DFT results

PW91 run on indium gallium aluminum arsenide InGaAlAs3 (P3m1), cell parameters taken from InGaAlP3 finished: computed smallest direct gap = 0.538 eV
GW (G₀W₀@PBE) run on wurtzite MgTe (P63mc) finished: computed smallest direct gap = 3.674 eV [experiment: band gap = 3.49 eV (β, wurtzite, direct)]
PBE0@PBE run on lithium silver fluoride LiAgF2 (R-3m), uniaxial [1-100] strain of -3%, laterally clamped finished: computed smallest direct gap = 5.642 eV
HSE06@PBE run on intermetallic RuIn3 (P42/mnm), uniaxial strain ∥ [110]: -1.5% finished: computed smallest direct gap = 1.007 eV
PBEsol run on MgZn4S4Se (R3m), +2.4% biaxial strain parallel to (0001), zero out-of-plane strain finished: computed smallest direct gap = 1.511 eV
PBE0@PBE run on GeSiS4 (I-4), +3% uniaxial strain along [001] finished: computed smallest direct gap = 4.314 eV
HSEsol run on rutile GeO2 (P42/mnm), +1.5% shear strain between [110] and [001] finished: computed smallest direct gap = 3.040 eV [experiment: unstrained GeO2 (rutile, P42/mnm): band gap = 4.68 eV (10 K, optical absorption)]
GW (G₀W₀@PBE) run on LiH (Fm-3m), -3% biaxial strain in the (111) plane, other dimensions held finished: computed smallest direct gap = 4.771 eV
r2SCANh run on KAgB2H8 (P3m1) finished: computed smallest direct gap = 4.225 eV
HSE06@PBE run on Ge2NBr, freestanding sheet finished: computed smallest direct gap = 1.687 eV
GLLB-SC run on SnSSe (P2/m), uniaxial strain ∥ [001]: +2% finished: computed smallest direct gap = 1.692 eV
WC run on hafnium tin oxide HfSnO4 (Cmmm) finished: computed smallest direct gap = 2.306 eV
mBJ run on wurtzite MgO, shear strain of +1.5% between the [11-20] and [1-100] directions finished: computed smallest direct gap = 5.704 eV [experiment: unstrained MgO (Fm-3m): band gap = 7.8 eV]
vdW-DF run on magnesium aluminum nitride Mg3Al2N4 (C2/c) finished: computed smallest direct gap = 2.915 eV
PBEsol run on CsPbClBr2 (P4/mmm) finished: computed smallest direct gap = 1.712 eV [experiment: CsPbClBr2 (alloy, Pnma): band gap = 2.59 eV]
PBEsol run on GeSi2N4 (Pm), shear strain of +3.38% between the [001] and [010] directions finished: computed smallest direct gap = 3.680 eV
PBE+D3(BJ) run on ordered AgCl0.25I0.75 (P3m1), uniaxial strain ∥ [11-20]: +2% finished: computed smallest direct gap = 1.104 eV
HSE06 run on pyrargyrite (Ag3SbS3) (R3c) finished: computed smallest direct gap = 2.377 eV
GW (G₀W₀@PBE) run on hexagonal InGaO3, uniaxial strain ∥ [0001]: +3% finished: computed smallest direct gap = 2.994 eV [experiment: unstrained InGaO3 (β-Ga2O3 type, C2/m): band gap = 3.3 eV (approximate)]
HSEsol run on barium zirconium sulfide BaZrS3 (P63/mmc), cell parameters taken from BaZrSe3 finished: computed smallest direct gap = 0.991 eV [experiment: unstrained BaZrS3 (Pnma): band gap = 1.94 eV (powder)]
PBE+D3(BJ) run on WMo3S7Se (P3m1), uniaxial strain ∥ [1-100]: -1.5% finished: computed smallest direct gap = 1.322 eV
revPBE+D3(BJ) run on zinc oxide ZnO, uniaxial strain ∥ [0001]: +2% finished: computed smallest direct gap = 0.803 eV [experiment: unstrained ZnO (hexagonal, P63mc): band gap = 3.3 eV]
LDA run on scandium indium nitride Sc2InN3 (C2/m), (001) biaxial strain, ε = +0.8% finished: computed smallest direct gap = 1.021 eV
PBE0@PBE run on bismuth gallium indium oxide Bi2GaInO6 (P-6m2) finished: computed smallest direct gap = 3.828 eV
HSE06@PBE run on tetragonal Sr2MgWO6, P = 5 GPa finished: computed smallest direct gap = 4.820 eV [experiment: Sr2MgWO6 (I4/m) at ambient pressure: optical gap = 3.6 eV (onset of absorption, approximate)]
PBE run on tin zirconium titanium sulfide SnZrTiS6, freestanding sheet finished: computed smallest direct gap = 0.919 eV
HSE06@PBE run on orthorhombic perovskite LaYO3, relaxed from Pna2_1 finished: computed smallest direct gap = 7.114 eV
HSE06@PBE run on In2S3 (R-3m), -0.75% biaxial strain in the (0001) plane finished: computed smallest direct gap = 1.708 eV [experiment: unstrained In2S3 (β, I41/amd): smallest direct gap = 2.03 eV (300 K, optical)]
HSE06 run on ordered Hf0.5Ti0.5O2 (Pc) finished: computed smallest direct gap = 4.710 eV
HSE06@PBE run on sodium bromide NaBr (F-43m) finished: computed smallest direct gap = 5.367 eV [experiment: NaBr (NaCl structure, Fm-3m): band gap = 7.5 eV]
PBE+D3 run on In7P5As2 (Imm2), Imm2 ordering, 29% unlike pairs finished: computed smallest direct gap = 0.166 eV
PBE0 run on ordered WSe0.5Te1.5 (P3m1), uniaxial strain ∥ [11-20]: -2.4% finished: computed smallest direct gap = 2.144 eV